DFT results

We ran GGA-PBEsol on rhombohedral YAlSe3 [R-3c] and found that its a-axis lattice constant is 7.027 Å, its lattice parameter c is 15.63 Å, its D_calc is 5.259 g/cm³ and its mean nearest-neighbour (NN) spacing is 2.572 Å. When unstrained WO2 (δ, P21/c) is measured, the density is 10.82 g/cm³ (theoretical (X-ray) density). We ran DFT-LDA on rutile WO2 [P42/mnm] (+3% biaxial strain in the (001) plane) and found that its a-axis lattice constant is 5.086 Å, its lattice parameter c is 2.625 Å, its D_calc is 10.55 g/cm³, its mean nearest-neighbour (NN) spacing is 2.009 Å, its shortest W nearest-neighbour distance is 2.009 Å and its first-shell W bond distance (max.) is 2.060 Å. When tetragonal Ba2SnTiO6 [P4/mmm] ((110)-plane biaxial strain: +3%) is calculated with GGA-PBEsol, the a-axis lattice constant is 5.767 Å, the lattice parameter c is 4.195 Å, the D_calc is 6.400 g/cm³, the mean nearest-neighbour (NN) spacing is 2.187 Å, the shortest Sn nearest-neighbour distance is 2.048 Å and the first-shell Sn bond distance (max.) is 2.143 Å. When tetragonal Sr2HfZrO6 [P4/mbm] ((001)-plane biaxial strain: +1.2%) is calculated with GGA-PBE, the a-axis lattice constant is 5.866 Å, the lattice parameter c is 8.315 Å, the D_calc is 6.278 g/cm³, the mean nearest-neighbour (NN) spacing is 2.205 Å, the shortest Hf nearest-neighbour distance is 2.068 Å and the first-shell Hf bond distance (max.) is 2.110 Å. We ran PBE+U on hexagonal Ba4V2O9 [P6_3/m] and found that its a-axis lattice constant is 5.923 Å and its lattice parameter c is 16.49 Å. We ran GGA-PBEsol on trigonal RuIrCo [P3m1] (at p = 3 GPa) and found that its a-axis lattice constant is 2.634 Å, its lattice parameter c is 6.304 Å, its D_calc is 15.44 g/cm³, its mean nearest-neighbour (NN) spacing is 2.545 Å, its shortest Co nearest-neighbour distance is 2.527 Å and its first-shell Co bond distance (max.) is 2.634 Å. When tetragonal SrZnOsO4 [I4mm] (at p = 6 GPa) is calculated with GGA-PBEsol, the a-axis lattice constant is 3.748 Å, the lattice parameter c is 12.29 Å, the D_calc is 7.835 g/cm³, the mean nearest-neighbour (NN) spacing is 1.959 Å, the shortest O nearest-neighbour distance is 1.874 Å and the first-shell O bond distance (max.) is 2.127 Å. In experiments on unstrained Cu3Al2 (δ), the density is 6.25 g/cm³. When monoclinic Cu3Al2 [C2/m] ((001)-plane biaxial strain: +0.5%) is calculated with GGA-PBEsol, the a-axis lattice constant is 8.671 Å, the b is 2.921 Å, the lattice parameter c is 6.337 Å, the D_calc is 6.372 g/cm³, the mean nearest-neighbour (NN) spacing is 2.528 Å and the shortest Cu nearest-neighbour distance is 2.528 Å. When tetragonal NaFe2F6 [P4_2/mnm] is calculated with PBE+U, the a-axis lattice constant is 4.896 Å and the lattice parameter c is 9.726 Å. We ran GGA-PBEsol on TiCo6Ge6 [P6/mmm] and found that its a-axis lattice constant is 4.962 Å, its lattice parameter c is 7.641 Å, its D_calc is 8.533 g/cm³, its mean nearest-neighbour (NN) spacing is 2.420 Å, its shortest Ge nearest-neighbour distance is 2.380 Å and its first-shell Ge bond distance (max.) is 2.565 Å. When monoclinic HfZrTa2S8 [P2/m] ([010] axis strained uniaxially by -1%) is calculated with PBE+D3(BJ), the a-axis lattice constant is 6.021 Å, the b is 3.412 Å, the lattice parameter c is 11.51 Å, the D_calc is 6.236 g/cm³, the mean nearest-neighbour (NN) spacing is 2.480 Å and the shortest S nearest-neighbour distance is 2.466 Å. We ran GGA-PBEsol on a sheet of Mn4Se3Te (uniaxial strain of +1.5% parallel to the shortest primitive vector) and found that its a-axis lattice constant is 3.686 Å, its b is 6.911 Å, its mean nearest-neighbour (NN) spacing is 2.358 Å, its geometric thickness (center to center of the outermost atoms) is 3.319 Å, its shortest Se nearest-neighbour distance is 2.330 Å and its first-shell Se bond distance (max.) is 2.372 Å. Experiment gives Na2PtO2 (Immm) a = 3.119, b = 4.585, c = 9.588 Å (diffraction, on the paper's own axes). We ran GGA-PBE on orthorhombic Na2PtO2 [Immm] ((001)-plane biaxial strain: +2.4%) and found that its a-axis lattice constant is 3.251 Å, its b is 4.754 Å, its lattice parameter c is 9.435 Å, its D_calc is 6.220 g/cm³, its mean nearest-neighbour (NN) spacing is 2.206 Å and its shortest O nearest-neighbour distance is 2.082 Å. We ran GGA-PBE on orthorhombic MoCr3O8 [Cmmm] and found that its a-axis lattice constant is 6.385 Å, its b is 6.496 Å, its lattice parameter c is 5.924 Å, its D_calc is 5.135 g/cm³, its mean nearest-neighbour (NN) spacing is 1.929 Å and its shortest O nearest-neighbour distance is 1.916 Å. When orthorhombic Ca3PSb [Pmm2] ((010)-plane biaxial strain: -2.25%) is calculated with GGA-PBEsol, the a-axis lattice constant is 4.464 Å, the b is 5.322 Å, the lattice parameter c is 6.863 Å, the D_calc is 2.780 g/cm³, the mean nearest-neighbour (NN) spacing is 2.877 Å and the shortest P nearest-neighbour distance is 2.823 Å. As measured, CuZr (amorphous, metallic glass) has a density of 7.33 g/cm³. We ran GGA-PBEsol on monoclinic CuZr [Cm] and found that its a-axis lattice constant is 6.401 Å, its b is 8.158 Å, its lattice parameter c is 5.384 Å, its D_calc is 7.607 g/cm³, its mean nearest-neighbour (NN) spacing is 2.618 Å and its cell angle beta (conventional cell) is 106.0 degrees.